Rb2Ni3S4 (space group Fmmm) by HSE06 → calculated bandgap energy 2.27 eV
LiTaO3 (space group P-1) by HSE06 → calculated bandgap energy 5.91 eV; vs measured: LiTaO3 (R3c): band gap = 4.8 eV (powder, UV-vis diffuse reflectance)